First-principles data

## SrSc5Ru4 (space group P4/nmm)
DFT-r2SCAN results
bulk modulus: 47 GPa

## Sc2HfC2 (space group P-3m1)
DFT-r2SCAN results
remark: the magnetic order is undecided
largest atomic moment: 0.04 μB
magnetisation: 0.05 T
size of the spin polarisation at Fermi level: 32 %

## ZrAl2Sn(001) (space group I4/mmm)
DFT-r2SCAN results
surface energy: 1.17 J/m2

## Ti2GaGe3(001) (space group Pmma)
DFT-r2SCAN results
surface energy: 1.21 J/m2

## RhZnAl2 (space group I4/mmm)
DFT-r2SCAN results
shear modulus: 51.9 GPa
Young's modulus: 140 GPa

## RbLaThTiO6 (space group P4/nmm)
DFT-r2SCAN results
volume: 15.2 Å³/atom

## TlTiTe2 (space group P63/mmc)
DFT-r2SCAN results
density: 7.19 g/cm³
energy above competing phases: 26 meV/atom
cohesive energy: 3.48 eV/atom
states at Fermi level: 0.30 per eV per atom

## Hf3TiPoTe (space group P4mm)
DFT (LDA) results
volume: 22.8 Å³/atom

## Zn6Ni23FeO30 (space group Cm)
r2SCAN+U, without spin-orbit coupling, at 300 K results
density-of-states mass of the electrons: 0.24 mₑ
density-of-states mass of the holes: 12.77 mₑ

## Li2Mg3BeIn2Te8 (space group P1)
DFT-HSE06 results
theoretical least direct gap: 2.68 eV
theoretical band gap with spin-orbit coupling: 2.24 eV

## CrV3O9 (space group C2/c)
DFT-r2SCAN results
net moment: 0.00 μB/atom

## Ca2FeAlO6 (space group P21/c)
r2SCAN+U results
volume: 10.1 Å³/atom

## HfTi2N2(103) (space group Immm)
DFT-r2SCAN results
surface energy: 1.82 J/m2

## Ag2Al2TeS3 (space group C2)
DFT-r2SCAN results
bulk modulus: 60 GPa

## CaAl2O4(130) (space group Cmcm)
DFT-r2SCAN results
adsorption energy of whole CH4 in r2SCAN: -0.14 eV

## CdZn3O4 (space group P21)
r2SCAN+rVV10 results
volume: 12.7 Å³/atom

## Zr2WSi2 (space group P4/mbm)
DFT-r2SCAN results
volume: 17.0 Å³/atom

## NaSmS2 (space group I41/amd)
r2SCAN+rVV10 results
remark: 4f moments left out
net moment: 0.00 μB/atom

## TlRhTe2 (space group R-3m)
r2SCAN+rVV10 results
energy of formation: -0.36 eV/atom

## ScTi3C3N (space group P4/nmm)
DFT-r2SCAN results
energy of formation: -1.26 eV/atom

## PbMg2O4 (space group Imma)
DFT-r2SCAN results
volume: 12.3 Å³/atom

## CaSnF6 (space group P-31c)
r2SCAN+rVV10 results
energy of formation: -3.35 eV/atom

## TbCuS2 (space group P21/c), (102) surface
r2SCAN+rVV10 results
remark: 4f levels left out
ionization energy: 4.83 eV

## Ba2BiCuO6 (space group Fm-3m)
r2SCAN+U results
volume: 13.9 Å³/atom

## LaTeF (space group P63/mmc)
r2SCAN+rVV10 results
shear modulus: 42 GPa
Young's modulus: 107 GPa

## Ti4NiGa10Ge(112) (space group I4/mmm), non-spin-polarized
DFT-r2SCAN results
surface energy: 1.05 J/m2

## monoclinic FeAsO4
r2SCAN+rVV10 results
volume: 12.3 Å³/atom
experiment: volume 12.36 Å³/atom (diffraction)

## KBa4Sr3Ir4Ta4O24(210) (space group P-43m)
DFT-r2SCAN results
surface energy: 1.54 J/m2

## Mg2Zr3N5 (space group C2/m)
DFT-r2SCAN results
density: 5.66 g/cm³
energy above competing phases: 10 meV/atom
cohesive energy: 6.12 eV/atom
states at Fermi level: 0.15 per eV per atom

## CsZr4N5(0001) (space group R-3m)
r2SCAN+rVV10 results
surface energy: 0.31 J/m2

## Zr3CTe (space group Cmcm)
DFT-r2SCAN results
energy of formation: -0.90 eV/atom

## Zr4W3Mo3Re2(10-14) (space group R-3m)
DFT-r2SCAN results
surface energy: 3.16 J/m2